Pb₇SeCl₁₂ in R3̄ by r²SCAN+rVV10 → volumetric mass density 4.77 g/cm³, energy relative to competing phases 102 meV/atom, cohesion energy 3.29 eV/atom
YMoN₂(121̄) surface in P1̄ by r²SCAN → surface formation energy 1.16 J m⁻²
chalcopyrite-type CuPN₂ by r²SCAN+rVV10 → largest principal value of the r2SCAN BTE lattice thermal conductivity tensor at 300 K 19.32 W/(m K)
chalcopyrite silver gallium telluride by r²SCAN+rVV10 with independent particles and HSE06's gap, at long wavelengths → IPA birefringence Δn(0) in the static limit 0.004, static refractive index in the independent-particle approximation 3.04 [observed: size of the birefringence 0.017 (at 15000 nm), refractive index 3.3 (chalcopyrite)]
GaVO4 in Cmcm by Boltzmann equation in the hybrid HSE06 → relative coherence contribution to the lattice thermal conductivity at 300 K (BTE, HSE06) 3.26 %, lattice thermal conductivity anisotropy ratio κ_max/κ_min at 300 K (BTE, HSE06) 1.53, LTC in the most thermally resistive direction at 300 K from the phonon Boltzmann equation at the HSE06 level 9.06 W/(m K), mean frequency-normalised phonon linewidth at 300 K from HSE06 Boltzmann transport 1.87 %, HSE06 lattice thermal conductivity κ_lat at 300 K, averaged over x, y and z 11.13 W/(m K)
Mg₂IrIn in F4̄3m by r²SCAN → volumetric mass density 8.48 g/cm³, cohesion energy 3.52 eV/atom, DOS at the Fermi level 0.379 per eV per atom
SrCd₂P₂(101̄1) surface in P3̄m1 by r²SCAN → VBM depth below vacuum 3.94 eV
Ge2Te3 in P-3m1 by the Boltzmann equation for a metal (on r²SCAN's electron-phonon coupling, with PBEsol's spin-orbit correction) → r2SCAN electron mean free path at 300 K, including any spin-orbit correction 3.9 nm, phonon-limited electrical resistivity at 300 K (r2SCAN, including any spin-orbit correction) 50.63 uOhm cm, r2SCAN resistivity of a square wire of width 8 nm at 300 K, including any spin-orbit correction 59.7 uOhm cm, r2SCAN Drude scattering time τ of electrons at 300 K, including any SOC correction 5.3 fs, electrical resistivity anisotropy ratio (max/min) 1.66, smallest principal value of the phonon-limited resistivity tensor at 300 K 43.91 uOhm cm
maslovite (BiPtTe), (201)-oriented surface by r²SCAN+rVV10 → surface formation energy 0.80 J m⁻²
ScIn(110) surface in P4/mmm by r²SCAN → surface formation energy 1.09 J m⁻²
barium arsenate in R3̄m by HSE06 → computed lowest direct bandgap 6.49 eV
RbCuBr₂ in Cmcm by r²SCAN+rVV10 → formation energy -1.15 eV/atom